Calculated properties

Calculations on lutetium osmium boride (LuOs3B2) (space group P6/mmm, #191) ((10-10) in-plane biaxial strain of -1.6%) with r2SCAN meta-GGA yield a volume of 12.9 Å3/atom. Measurements on unstrained LuOs3B2 (P6/mmm) find a volume of 13.16 Å³/atom (diffraction). Calculations on yttrium indium nitride (YInN2) (space group P4/nmm, #129) with DFT (PBEsol) (remark: doubtful: it includes the strain energy of another functional's geometry) yield a heat of formation of -0.85 eV per atom. Calculations on ordered Mg0.4Zn0.6O (space group Imm2, #44) ((001) in-plane biaxial strain of -2.25%) with HSE06@PBE yield a computed direct gap Eg,dir of 3.380 eV. Experiment gives Mg0.4Zn0.6O (alloy, wurtzite, P63mc) an optical gap of 4.35 eV (film, 298 K, approximate, excitonic absorption edge, barrier layers, optical transmittance). Calculations on cobalt zirconium silicide (Co2ZrSi2) (space group I4/mmm, #139) (-2.25% uniaxial deformation along [110]) with SevenNet-0 (machine-learned potential) (remark: without LO-TO splitting) yield a highest phonon wavenumber at q = 0 (without LO–TO splitting) of 451 cm^-1.